First-principles data

CPN3 (space group I212121) by HSE06 -> calculated band gap 5.32 eV
CsTaB2O6 (space group Pmn21) by r2SCAN+rVV10 -> volume 14.4 Å³/atom; vs observed: volume = 14.41 Å³/atom (diffraction)
In2Te3 (space group Cm) by r2SCAN+rVV10 -> formation energy -0.38 eV/atom; vs observed: In2Te3 (ZnS type, F-43m): formation enthalpy = -199 kJ/mol (298 K)
trigonal In4C6Te5 (space group P-3m1) by r2SCAN+rVV10 -> volume 23.8 Å³/atom
orthorhombic CsAuP (space group Cmce), temperature: 300 by r2SCAN+rVV10 -> lattice thermal conductivity along c at 300 K by the Boltzmann equation in r2SCAN 2.53 W/(m K)
monoclinic LiTiOF3 (space group Pc), gap: HSE06, wavelength: 546, thickness: 500 by r2SCAN with independent particles and HSE06's gap, where absorption reaches 1 per μm -> photon energy at which absorption reaches 1 per μm 4.75 eV
tetragonal Sc2RuAl (space group P4/mmm) by SCAN -> density 5.09 g/cm³, states at Fermi level 0.37 per eV per atom
cubic HfZr3N4 (space group Pm-3m), spin-orbit: if heavy by Eliashberg theory (on r2SCAN's linear response, with PBEsol's spin-orbit correction) -> superconducting temperature by isotropic Eliashberg theory 13.2 K, superconducting temperature by anisotropic Eliashberg theory in r2SCAN, with any correction for spin-orbit coupling 13.9 K, electron-phonon coupling λ 0.86, logarithmic mean energy of the phonons that couple in r2SCAN, with any correction for spin-orbit coupling 27.9 meV, Sommerfeld coefficient γ in r2SCAN, with any correction for spin-orbit coupling 11.11 mJ/(mol K²), London penetration depth without defects in r2SCAN, with any correction for spin-orbit coupling 30 nm
rhombohedral Rb2YScS4 (space group R-3m), (01-18) facet by r²SCAN -> surface energy 0.34 J/m2
Ag2HgZn2 (space group I4/mmm) by r2SCAN+rVV10 -> plasma frequency along a 8.16 eV, plasma frequency along b 8.16 eV, plasma frequency along c 7.35 eV, highest plasma frequency of any direction 8.16 eV
monoclinic K2GdScS4 (space group P2/m) by r²SCAN (remark: the magnetic order is undecided) -> net magnetic moment 0.88 μB/atom
Cs2Hg3Se4 (space group Ibam) by r2SCAN+rVV10 -> bulk modulus 25 GPa
orthorhombic RbAg3Au2 (space group Cmcm) by r²SCAN -> volume 24.1 Å³/atom
orthorhombic RuCuZn4 (space group Amm2) by r²SCAN -> formation energy -0.03 eV/atom
monoclinic Hf2ZrO (space group Cc) by r²SCAN -> density 11.06 g/cm³, energy above competing phases 6 meV/atom, cohesive energy 6.79 eV/atom, states at Fermi level 0.27 per eV per atom
cubic Ca2RuPdH6 (space group Fm-3m), temperature: 600, bands: hse06, doping: 21 by Boltzmann transport at a constant relaxation time (r2SCAN's bands fitted to HSE06's, with spin-orbit coupling) -> Seebeck coefficient with 10²¹ electrons per cm³ at 600 K from the bands alone -72 μV/K, conductivity mass with 10²¹ electrons per cm³ at 600 K 0.59 mₑ, complexity factor with 10²¹ electrons per cm³ at 600 K 3.1, peak power factor with electrons at 600 K for 10 fs 28.5 μW/(cm K²), peak power factor with electrons at 600 K for 10 fs along the best axis 28.5 μW/(cm K²), ratio of the best axis's peak power factor with electrons at 600 K to the worst axis's at that doping 1.0